Computed values

When NSn2Zn (P63/mmc) (on the lattice of Ti2ZnN) is calculated with vdW-DF-cx, the calculated E_g is 0.0 eV.
When AsCa2Mn4N2P (Amm2) is calculated with LDA (remark: not the ground state), the electronic DOS in a window of about ±0.4 eV centered on the Fermi energy is 0.639 states/eV per atom, the spin polarization near the Fermi level is -21.43 % and the maximum local spin moment is 1.476 Bohr magnetons.
When Gd2MnNi2 (Immm) is calculated with LDA+U, the electronic DOS in a window of about ±0.2 eV centered on the Fermi energy is 1.004 states/eV per atom, the spin polarization near the Fermi level is 22.17 % and the maximum local spin moment is 7.058 Bohr magnetons.
When Au4InY (Cmmm) is calculated with PBEsol (remark: without LO-TO splitting), the highest-frequency Γ mode without LO–TO splitting is 181 1/cm.
When ordered AlP0.5As0.5 (P3m1) (+2.4% biaxial strain in the (0001) plane) is calculated with r2SCAN (remark: without LO-TO splitting), the highest-frequency Γ mode without LO–TO splitting is 410 1/cm.
When wurtzite AlAs (P63mc) (at 4 GPa) is calculated with r2SCAN (remark: without LO-TO splitting), the highest-frequency Γ mode without LO–TO splitting is 387 1/cm. In experiments on AlAs (zinc blende, F-43m) at ambient pressure, the highest zone-centre phonon is 363 cm⁻¹ (Raman).
We ran HSE06 on Al3ZnZr2 (R-3m) and found that its calculated E_g is 0.0 eV.
We ran GW (G0W0 from HSE06) on zincblende AlN (-1% uniaxial strain along [110]) and found that its calculated direct band gap is 6.461 eV. As measured, AlN (F-43m) has a smallest direct gap of 5.93 eV (film, spectroscopic ellipsometry).
We ran HSE06+D3(BJ) on Se2V3 (I4/mmm) and found that its ΔE_f is -0.6 eV atom⁻¹.
We ran PBEsol on La6MnN2Zn (I4/mmm) and found that its electronic DOS in a window of about ±0.4 eV centered on the Fermi energy is 0.955 states/eV per atom, its spin polarization near the Fermi level is -11.23 %, its Voigt–Reuss–Hill shear modulus is 31.33 GPa, its Hill Young's modulus E_H is 79.61 GPa, its highest zone-center phonon frequency of the computed cell is 375.6 1/cm and its maximum local spin moment is 3.745 Bohr magnetons.
We ran SCAN+rVV10 on PtSnTe3S (P3m1) (+1% uniaxial strain along [11-20]) and found that its cell volume per atom is 25 Å3/atom.
When BiNaO6Sc2 (R3) is calculated with SevenNet-0 (machine-learned potential), the cell volume per atom is 13 Å3/atom.
We ran PET-OMAD-S (machine-learned potential) on Pb7Sn3 (C2/m) (-1% biaxial strain in the (001) plane) (remark: without LO-TO splitting) and found that its highest-frequency Γ mode without LO–TO splitting is 81 1/cm.
We ran PBEsol on NbAs (P-6m2) and found that its electronic DOS in a window of about ±0.2 eV centered on the Fermi energy is 0.197 states/eV per atom, its average v_F is 3.349 10⁵ m/s, its polarization-averaged intraband plasma energy is 1.972 eV, its ħω_p,ab is 1.626 eV, its intraband plasma energy for polarisation parallel to the c axis is 2.526 eV and its ρ_0λ averaged over transport directions is 52.67 10⁻¹⁶ Ω m².
When AsN4PSr (Cc) (on the lattice of CaAsPN4) is calculated with r2SCAN, the lowest q = 0 optical phonon frequency ν_opt (minus sign if imaginary) is 118.0 1/cm, the ε_∞ (isotropic average) is 4.507 and the isotropically averaged refractive index n(λ → ∞) is 2.123.
When ordered Cd0.25Zn0.75Se0.25Te0.75 (R3m) is calculated with r2SCAN, the ΔE_f is -0.6 eV atom⁻¹.
We ran HSEsol on Fr2AsOCl4F (I4mm) (-0.8% uniaxial strain along [001]) and found that its cell volume per atom is 28 Å3/atom.
When AsPdSb (Pmn21) (-0.8% biaxial strain in the (001) plane) is calculated with r2SCAN-L, the calculated E_g is 0.0 eV.
We ran r2SCAN on ordered MgS0.25Se0.75 (Pm-3m) (at 6 GPa) and found that its lowest q = 0 optical phonon frequency ν_opt (minus sign if imaginary) is 79.31 1/cm, its direction-averaged lattice contribution to the thermal conductivity at 300 K is 15.86 W/(m·K) and its directionally averaged lattice thermal conductivity at 300 K without isotope scattering is 16.41 W/(m·K).
We ran HSE06 on V5Ru (Cmmm) and found that its electronic DOS in a window of about ±0.2 eV centered on the Fermi energy is 0.689 states/eV per atom.
We ran LDA on Cu2NbS4Tl (Ama2) and found that its CBM effective mass is 1.06 m₀.
We ran PET-OMAD-S (machine-learned potential) on NiAs-type PtSn (P63/mmc) (remark: without LO-TO splitting) and found that its highest-frequency Γ mode without LO–TO splitting is 187 1/cm.
We ran BLYP on AgAlLaSi2 (I4mm) and found that its electronic DOS in a window of about ±0.2 eV centered on the Fermi energy is 0.325 states/eV per atom.
When AsCaK (P4/nmm) is calculated with TASK, the calculated E_g is 3.3 eV.